Calculations on hexagonal ordered W₀.₂₅Mo₀.₇₅Se₂ (No. 187) with GFN1-xTB (tight binding) (remark: doubtful: it relaxed to a cell whose proportions differ from the given one's by over 8%) yield an atomic volume of 19.7 Å^3/atom.
Calculations on GaAlSbBi (Pmm2) with PET-MAD-S 1.6 (machine-learned potential) yield an atomic volume of 30.7 Å^3/atom.
With MACE-MPA-0+D3(BJ) (machine-learned potential), we obtain for Na2Te (Fm-3m) an atomic volume of 30.4 Å^3/atom. Measurements on it find a volume of 32.42 Å³/atom (diffraction).
With PET-OMat-S (machine-learned potential), we obtain for orthorhombic NiCu₃ (No. 65) an atomic volume of 11.5 Å^3/atom.
With RPBE, we obtain for monoclinic ordered Zr₀.₅Ti₀.₅Si₀.₅Ge₀.₅ (No. 6) an atomic volume of 17.5 Å^3/atom.
With MACE-MPA-0 (machine-learned potential), we obtain for NiPtS2 (P-3m1) an atomic volume of 15.1 Å^3/atom.
Calculations on tetragonal ScSi₂TaO₈ (No. 119) with DFT-PBE yield an atomic volume of 10.7 Å^3/atom.
Calculations on tetragonal CuMnP (No. 129) (-2.4% uniaxial strain along [100]) with MACE-MPA-0 (machine-learned potential) yield an atomic volume of 11.6 Å^3/atom.
Calculations on SnPbSe2 (R-3m) with DFT-PBEsol yield an atomic volume of 27.4 Å^3/atom.
Calculations on tetragonal ZrAgZnC₂ (No. 119) (-0.8% biaxial strain in the (001) plane) with revPBE yield an atomic volume of 19.3 Å^3/atom.
Calculations on TaRuCN (P3m1) with DFT-PBEsol yield an atomic volume of 10.3 Å^3/atom.
With DFT-PBE, we obtain for monoclinic ordered Si₀.₁₂₅Ge₀.₈₇₅ (No. 8) an atomic volume of 23.4 Å^3/atom.
With DFT-PBE, we obtain for cubic perovskite lead titanate (started as Pmmm) an atomic volume of 12.5 Å^3/atom. As measured, PbTiO3 (P4mm) has a volume of 12.67 Å³/atom (158 K, diffraction).
Calculations on Heusler FeCo₂In with DFT-PBEsol yield an atomic volume of 12.8 Å^3/atom. As measured, it has a volume of 11.67 Å³/atom (diffraction).
With PBE+D3, we obtain for tetragonal BaIn₂ (No. 129) (-4.5% uniaxial strain along [110]) an atomic volume of 33.2 Å^3/atom.
Calculations on tetragonal La₂YAl₃O₉ (No. 123) (+1.5% biaxial strain in the (001) plane) with DFT (r2SCAN) yield an atomic volume of 10.8 Å^3/atom.
Calculations on tetragonal GeBiGaSe₄ (No. 119) with PET-MAD-S 1.6 (machine-learned potential) yield an atomic volume of 25.7 Å^3/atom.
With DFT-PBEsol, we obtain for SiO2 (P6222) (-3% uniaxial strain along [1-100]) an atomic volume of 13.7 Å^3/atom. Measurements on unstrained SiO2 (P6222) find a volume of 13.23 Å³/atom (diffraction).
Calculations on tetragonal IrCu₂ (No. 139) with DFT (LDA) yield an atomic volume of 12.0 Å^3/atom.
Calculations on ThMn12-type TbTiFe₁₁ (No. 44) with DFT-PBE yield an atomic volume of 13.0 Å^3/atom.
Calculations on Ta2Ru3Ni3 (Pmmm) with PBE+rVV10L yield an atomic volume of 13.5 Å^3/atom.
Calculations on rock-salt SnS (Fm-3m) with MACE-MPA-0 (machine-learned potential) yield an atomic volume of 25.1 Å^3/atom. When it is measured, the volume is 24.39 Å³/atom (diffraction).
With RPBE, we obtain for tetragonal ordered Zr₀.₄Ti₀.₆N (No. 139) (+1.5% biaxial strain in the (001) plane) an atomic volume of 11.2 Å^3/atom.
With PET-OMat-S (machine-learned potential), we obtain for cubic ordered KTa₀.₅Nb₀.₅O₃ (No. 225) (-1.6% biaxial strain in the (001) plane) an atomic volume of 12.9 Å^3/atom.
With PET-OMat-S (machine-learned potential), we obtain for Hf4Tl3 (P6/mmm) an atomic volume of 22.8 Å^3/atom.
With DFT-PBEsol, we obtain for orthorhombic BiGaTe₂H₂ (No. 25) an atomic volume of 20.9 Å^3/atom.
With PBE+D3(BJ), we obtain for TiPtS4 (P2/m) (at 4.5 GPa) an atomic volume of 16.7 Å^3/atom.
With PET-OMat-S (machine-learned potential), we obtain for hexagonal MoHf₂C₃ (No. 186) an atomic volume of 14.7 Å^3/atom.
With rigid-ion Morse (force field), we obtain for SnSi3O8 (C2) (-1% biaxial strain in the (001) plane) an atomic volume of 14.5 Å^3/atom.
Calculations on orthorhombic ordered Mg₀.₇₅Zn₀.₂₅Te₀.₈₇₅Se₀.₁₂₅ (No. 44) (-1.5% biaxial strain in the (001) plane) with SevenNet-0 (machine-learned potential) yield an atomic volume of 25.8 Å^3/atom.
With MACE-MPA-0 (machine-learned potential), we obtain for orthorhombic FePdNi (No. 44) an atomic volume of 13.0 Å^3/atom.
Calculations on tetragonal ordered Mg₁.₅Zn₁.₅As₂ (No. 111) with DFT-PBE yield an atomic volume of 22.4 Å^3/atom.